Calculations on KSbI4 in C2/m (+1.5% biaxial strain in the (100) plane, other dimensions held) with DFT-LDA yield a calculated band gap of 1.4 eV. With rev-vdW-DF2, we obtain for chromium sulfide chloride in P3m1, No. 156 a calculated band gap of 1.1 eV. With r2SCAN meta-GGA, we obtain for Ga3AlPAs3 in P3m1 (+2% biaxial strain in the (10-10) plane) a calculated band gap of 1.1 eV. Calculations on tin selenide in P6$_3$mc, No. 186 with DFT-LDA yield a calculated band gap of 0.3 eV. When SnSe (Pnma) is measured, the band gap is 0.9 eV (approximate). With HSE12, we obtain for Cd$_4$Mg$_3$Se$_7$ in R3m, No. 160 a calculated band gap of 2.2 eV. Calculations on CoCuRbTe$_2$ in I$\bar{4}$m2, No. 119 with WC yield a calculated band gap of 0.0 eV. With HSE06 hybrid DFT, we obtain for Rb$_2$SeBr$_6$ in Fm$\bar{3}$m, No. 225 (constrained to the Rb$_2$SeCl$_6$ lattice) a calculated band gap of 2.3 eV. With r2SCAN+SOC, we obtain for ordered Sr$_{0.2}$Ca$_{0.8}$Ag in P4/mmm, No. 123 a calculated band gap of 0.0 eV. Calculations on Re$_3$Ta$_4$ in I4/mmm, No. 139 with r2SCAN meta-GGA yield a calculated band gap of 0.0 eV. With HSE12, we obtain for Yb$_3$NaK$_2$S$_6$ in C2/m, No. 12 (remark: doubtful: a missing or small moment may come from starting with too little spin, or none) a calculated band gap of 0.0 eV. With DFT-LDA, we obtain for Ag$_5$Ni in Cmmm, No. 65 a calculated band gap of 0.0 eV. Calculations on InAl5As3P3 in P3m1 (at 6 GPa) with DFT (PBEsol) yield a calculated band gap of 0.3 eV. Calculations on AlCuAgSc in F$\bar{4}$3m, No. 216 with HSE06 hybrid DFT yield a calculated band gap of 0.0 eV. Calculations on KCsI$_2$O$_6$ in Pm, No. 6 with HSE06 hybrid DFT yield a calculated band gap of 4.2 eV. Calculations on Hf2Nb2B3 in C2/m (-1% biaxial strain in the (001) plane) with r2SCAN meta-GGA yield a calculated band gap of 0.0 eV. Calculations on KPH in P1, No. 1 (uniaxial [100] strain of +3%) with HSE06 hybrid DFT yield a calculated band gap of 2.9 eV. Calculations on CaAsP in Pna2$_1$, No. 33 with DD-RSH-CAM yield a calculated band gap of 1.8 eV. With HSE06 hybrid DFT, we obtain for paramontroseite vanadium dioxide ((010) plane strained biaxially by -2.4%) (remark: doubtful) a calculated band gap of 0.8 eV. Experiment gives unstrained VO2 (monoclinic) a band gap of 0.6 eV (semiconducting phase, approximate value). Calculations on antimony tetroxide in C2/c, No. 15 (constrained to the BiO$_2$ lattice) with evGW0@r2SCAN yield a calculated band gap of 3.3 eV. Experiment gives unstrained SbO2 (phase not stated) an optical gap of 2.95 eV (UV spectroscopy). Calculations on Co$_4$AsP$_3$O$_4$ in Cm, No. 8 with HSE06 hybrid DFT yield a calculated band gap of 2.2 eV. Calculations on K2PbBr6 in I4/m with HSE06 hybrid DFT yield a calculated band gap of 1.8 eV. With DFT (PBEsol), we obtain for Zn2Ni12CuAg in Cmmm (-0.75% biaxial strain in the (001) plane) a calculated band gap of 0.0 eV. Calculations on magnesium metagermanate in R3, No. 146 (ordered, space group R3, 88% unlike pairs) with HSE06 hybrid DFT yield a calculated band gap of 4.7 eV. Experiment gives MgGeO3 (Pbca) an optical gap of 5.68 eV (polycrystal, 295 K, diffuse reflectance). With HSE06+D3, we obtain for Hf2TiSSe5 in P3m1 a calculated band gap of 0.6 eV. With DFT (PBEsol), we obtain for Au$_3$AgPd$_{20}$ in I4/mmm, No. 139 (+2.4% strain along [110], no Poisson relaxation) a calculated band gap of 0.0 eV. With OFR2, we obtain for CuRuW in I4mm, No. 107 a calculated band gap of 0.0 eV. With M11-L, we obtain for SeO2 in P42/mbc (-3.6% uniaxial strain along [100]) a calculated band gap of 4.1 eV. Calculations on Al$_2$In$_2$Li$_4$Se$_3$S$_5$ in P1, No. 1 ((100)-plane biaxial strain: +1%, cell clamped out of plane) with PBEsol+D3 yield a calculated band gap of 2.5 eV. Calculations on Pb3Hg2Se2Te3 in R3m with TASK yield a calculated band gap of 0.3 eV. With N12-SX, we obtain for Pb$_2$SrTe$_3$ in P$\bar{3}$m1, No. 164 a calculated band gap of 1.8 eV. Calculations on Mg2Ge3 in Pnnm with HSE06 hybrid DFT yield a calculated band gap of 0.0 eV. Calculations on C$_8$H$_{18}$N$_2$O$_4$ in C2/m, No. 12 with r2SCAN+rVV10 yield a calculated band gap of 5.4 eV.